| Crystal | Symmetry | Case | Functional | Remark | Result | observed |
|---|---|---|---|---|---|---|
| Zr2HfS3Se3 | Cm | +1.6% biaxial strain in the (001) plane, other dimensions held | HSE03 | - | calculated smallest direct gap 1.492 eV | - |
| SeO2 | P4_2/mbc | +6.75% shear strain between [110] and [001] | HSE06+D3(BJ) | - | calculated smallest direct gap 5.256 eV; median energy of the optical transitions 8.547 eV | - |
| TiHf2S5Se | Cm | - | r2SCAN+rVV10 | - | calculated smallest direct gap 0.759 eV | - |
| LaMnO3 | C2/m | - | HSE06 | not the ground state | calculated smallest direct gap 2.842 eV; largest spin moment on one atom 3.406 μB | LaMnO3 (orthorhombic, Pnma): ordered moment 3.87 μB (for Mn) |
| CaRb2F2I2 | I4/mmm | - | AM05 | - | calculated smallest direct gap 4.082 eV | - |
| InScMgSiO6 | R3 | - | BEEF-vdW | - | calculated smallest direct gap 3.342 eV | - |
| Sn3Cd4S7 | Imm2 | on the lattice of Pb4Sn3S7 | GAM | doubtful: a control may not isolate what it is meant to, or may not be quite as described | calculated smallest direct gap 1.133 eV | - |
| β-TeO2 | Pbca | -4.5% biaxial strain in the (001) plane, other dimensions held | HSE06+D3 | - | calculated smallest direct gap 3.187 eV; energy relative to the unstrained cell 22.79 meV/atom; mean in-plane stress, positive in tension -5.423 GPa | unstrained TeO2 (Pbca): optical gap 3.7 eV (optical absorption) |
| TiS3 | P2_1/m | - | r2SCAN50 | - | calculated smallest direct gap 3.555 eV | band gap 1.3 eV |
| BaSiF | R-3m | - | HSE06 | - | calculated smallest direct gap 0.520 eV | - |
| ordered YGa2Sc0.5Al0.5N4 | Amm2 | - | DD-r2SCANH | - | calculated smallest direct gap 3.378 eV; median energy of the optical transitions 7.678 eV | - |
| ordered Mg0.125Hg0.5Zn0.375S | P3m1 | - | GW (G0W0@r2SCAN) | - | calculated smallest direct gap 1.352 eV | - |
| enargite-type Cu3PSe4 | - | -3% biaxial strain in the (001) plane | PBE0-1/3 | - | calculated smallest direct gap 2.607 eV | unstrained Cu3PSe4 (Pmn21): band gap 1.35 eV (optical band gap) |
| ordered Sn0.5Ge0.5S0.5Se0.5 | Pm | +2.25% shear strain between [100] and [001] | evGW@r2SCAN | - | calculated smallest direct gap 1.045 eV | - |
| ZnCu2Ca2O2S2 | I4/mmm | -3% biaxial strain in the (100) plane | HSE06 | - | calculated smallest direct gap 2.643 eV | - |
| brookite (TiO2) | - | +1.5% uniaxial strain along [100] | B3PW91 | - | calculated smallest direct gap 4.022 eV | unstrained TiO2 (brookite, Pbca): band gap 3.2 eV |
| SiGe5N8 | Pm | +3.6% shear strain between [001] and [010] | HSE06 | - | calculated smallest direct gap 4.219 eV; energy relative to the unstrained cell 3.885 meV/atom; shear stress 2.901 GPa | - |
| SnHf4S4Se6 | P3m1 | - | HSE06 | - | calculated smallest direct gap 1.746 eV | - |
| AuNa3S2 | R32 | on the lattice of Ag3AuS2 | HSE06 | doubtful: a control may not isolate what it is meant to, or may not be quite as described | calculated smallest direct gap 3.715 eV; hole mass (harmonic mean over directions) 1.420 m_e | - |
| ordered GaAs0.125P0.375Sb0.5 | C2 | on the lattice of Al8AsP3Sb4 | HSE06 | - | calculated smallest direct gap 1.314 eV | - |
| C12H10N2Te2 | P1 | - | HSE06+D3 | - | calculated smallest direct gap 2.559 eV | - |
| HgCsNO3Cl2 | P6_3/mmc | - | HSE12s | - | calculated smallest direct gap 5.287 eV | band gap 3.1 eV |
| CdCa2PSb | Cmc2_1 | - | PBEsol0 | - | calculated smallest direct gap 1.945 eV | - |
| Cs2PoI6 | Fm-3m | +1.5% biaxial strain in the (110) plane | HSE06 | - | calculated smallest direct gap 2.560 eV | - |